Computed values

Within DFT (LDA), monoclinic Rb2OsO2F4 [C2/m] (remark: doubtful) is found to have a computed widest gap near the Fermi level of 2.272 eV.
Within DD-r2SCANH, a S-on-Cl substitution in monoclinic PbN3Cl [P21/m] (substitution level 1/6) (remark: doubtful: the run may have ended in a false, metastable or unconverged electronic or spin state) is found to have a computed widest gap near the Fermi level of 3.484 eV and a computed gap between filled and empty levels of 0.000 eV.
Experiment gives undoped In2S3 (β, I41/amd) a band gap of 2.0 eV (direct). A Ru-on-In substitution in corundum-type In2S3 (substitution level 1/12) was studied in MGGAC, where its computed widest gap near the Fermi level equals 0.535 eV and its computed gap between filled and empty levels equals 0.060 eV.
As measured, undoped Cu2HgSnSe4 (tetragonal, I-42m) has a band gap of 0.17 eV. A Te-on-Se substitution in stannite-type Cu2HgSnSe4 (substitution level 1/16) was studied in hybrid DFT (HSE06), where its computed widest gap near the Fermi level equals 0.359 eV and its computed gap between filled and empty levels equals 0.359 eV.
Within r2SCAN+D4, the neutral Sb vacancy in rhombohedral Cs2K2ZnSb2 [R-3m] (supercell of 28 atoms) is found to have a computed widest gap near the Fermi level of 0.720 eV and a computed gap between filled and empty levels of 0.056 eV.
orthorhombic ZnSnPSb [I212121] was studied in hybrid DFT (HSE06), where its computed widest gap near the Fermi level equals 0.529 eV and its computed gap between filled and empty levels equals 0.529 eV.
tetragonal ZrSnSe4 [I-4] was studied in HSEsol, where its computed widest gap near the Fermi level equals 1.680 eV and its computed gap between filled and empty levels equals 1.680 eV.
Within HISS, a neutral O vacancy (site 3 of 4) in BaNpP2O8 [C2/c] (48-atom cell) is found to have a computed widest gap near the Fermi level of 3.611 eV, a computed gap between filled and empty levels of 3.611 eV, a net spin moment of the cell of 12 μB and a largest spin moment on one atom of 2.674 μB.
An O-on-F substitution in cubic LuF3 [Pm-3m] (substitution level 1/24) was studied in hybrid DFT (HSE06), where its computed widest gap near the Fermi level equals 3.867 eV, its computed gap between filled and empty levels equals 3.584 eV, its net spin moment of the cell equals 1 μB and its largest spin moment on one atom equals 0.736 μB.
orthorhombic Pb8S5Se3 [Pmm2] was studied in vdW-DF-cx, where its computed widest gap near the Fermi level equals 0.336 eV and its computed gap between filled and empty levels equals 0.336 eV.
Neutral antisite La on the Ba sublattice in rhombohedral Ba2LaTaO6 [R-3] (supercell of 30 atoms) was studied in SCAN, where its computed widest gap near the Fermi level equals 4.160 eV and its computed gap between filled and empty levels equals 0.000 eV.
tetragonal CdHgZn6Se8 [P-42m] was studied in hybrid DFT (HSE06), where its computed widest gap near the Fermi level equals 1.858 eV and its computed gap between filled and empty levels equals 1.858 eV.
Within PBE0, a Lu-on-Sr substitution (7-fold site) in rhombohedral Sr4HgPb2 [R-3m] (substitution level 1/16) (remark: doubtful) is found to have a computed widest gap near the Fermi level of 0.775 eV, a computed gap between filled and empty levels of 0.775 eV and a net spin moment of the cell of 1 μB.
Within hybrid DFT (HSE06), a neutral S interstitial in Cd6SSe2Te3 [P-4m2] (24-atom cell) is found to have a computed widest gap near the Fermi level of 1.437 eV and a computed gap between filled and empty levels of 1.437 eV.
Within TASK, a Pb-on-Sc substitution in rhombohedral Sc6TeO12 [R-3] (substitution level 1/12) (remark: doubtful) is found to have a computed widest gap near the Fermi level of 2.062 eV.
Within hybrid DFT (HSE06), tetragonal CsMg4Bi3 [P4/mmm] is found to have a computed widest gap near the Fermi level of 1.166 eV and a computed gap between filled and empty levels of 1.166 eV.
Neutral interstitial P in monoclinic In5N2P3 [Cm] (supercell of 30 atoms) was studied in hybrid DFT (HSE06), where its computed widest gap near the Fermi level equals 0.410 eV and its computed gap between filled and empty levels equals 0.000 eV.
Cd2ZnS2Te [P3m1] was studied in DSH, where its computed widest gap near the Fermi level equals 1.683 eV and its computed gap between filled and empty levels equals 1.683 eV.
A Ge-on-Al substitution (site 4 of 4) in monoclinic In2GaAl4P7 [Cm] (substitution level 1/8) was studied in DFT (PBEsol), where its computed widest gap near the Fermi level equals 1.118 eV and its computed gap between filled and empty levels equals 0.000 eV.
A Pb-on-Ca substitution in monoclinic CaAl2O4 [P21/m] (substitution level 1/4) was studied in GW (G₀W₀@r2SCAN), where its computed widest gap near the Fermi level equals 6.110 eV and its computed gap between filled and empty levels equals 6.110 eV.
A Ta-on-vanadium substitution in monoclinic Sr2VN3 [C2/c] (substitution level 1/4) was studied in DD-RSH-CAM, where its computed widest gap near the Fermi level equals 3.303 eV and its computed gap between filled and empty levels equals 3.303 eV.
wolframite-type ScTaO4 was studied in HLE17, where its computed widest gap near the Fermi level equals 4.043 eV and its computed gap between filled and empty levels equals 4.043 eV.
A Zn-on-In substitution (next to 4 As) in tetragonal In6PAs3Sb2 [P-4m2] (substitution level 1/12) was studied in hybrid DFT (HSE06), where its computed widest gap near the Fermi level equals 0.250 eV and its computed gap between filled and empty levels equals 0.000 eV.
A Zn-on-In substitution (site 4 of 5) in monoclinic In5Ga2As7 [Cm] (substitution level 1/15) was studied in hybrid DFT (HSE06), where its computed widest gap near the Fermi level equals 0.306 eV and its computed gap between filled and empty levels equals 0.000 eV.
Within hybrid DFT (HSE06), a P-on-S substitution in monoclinic CuBSSe [Cc] (substitution level 1/10) is found to have a computed widest gap near the Fermi level of 2.006 eV and a computed gap between filled and empty levels of 0.000 eV.
When MgSiAs2 (I-42d) is measured, the band gap is 1.83 eV. Within DD-RSH-CAM, chalcopyrite MgSiAs2 is found to have a computed widest gap near the Fermi level of 1.883 eV and a computed gap between filled and empty levels of 1.883 eV.
In experiments on undoped As2Se3 (amorphous), the optical gap is 1.77 eV. V substituting for As (3-fold site) in As2Se3 [C2/m] (1 in 12) was studied in hybrid DFT (HSE06), where its computed widest gap near the Fermi level equals 1.010 eV, its computed gap between filled and empty levels equals 1.010 eV, its net spin moment of the cell equals 2 μB and its largest spin moment on one atom equals 1.935 μB.
Neutral antisite Mg on the Cd sublattice in rhombohedral Mg2CdZnTe4 [R3m] (supercell of 32 atoms) was studied in hybrid DFT (HSE06), where its computed widest gap near the Fermi level equals 2.194 eV and its computed gap between filled and empty levels equals 2.194 eV.
Within AK13, Bi substituting for Te (next to 2 Cd and 2 Zn) in CdZn3Te4 [P-4m2] (1 in 16) is found to have a computed widest gap near the Fermi level of 1.514 eV and a computed gap between filled and empty levels of 0.000 eV.
A Rh-on-Ir substitution in tetragonal Cs3IrO4 [I4/mmm] (substitution level 1/4) was studied in hybrid DFT (HSE06) (remark: doubtful), where its computed widest gap near the Fermi level equals 1.006 eV.
KLaIn2Cl6 [R3] was studied in r2SCAN+rVV10, where its computed widest gap near the Fermi level equals 3.867 eV and its computed gap between filled and empty levels equals 3.867 eV.
A Sb-on-Ca substitution (site 2 of 2) in two-layer pseudowollastonite (CaSiO3) [C2/c] (substitution level 1/6) was studied in hybrid DFT (HSE06), where its computed widest gap near the Fermi level equals 2.682 eV, its computed gap between filled and empty levels equals 1.887 eV, its net spin moment of the cell equals 1 μB and its largest spin moment on one atom equals 0.169 μB.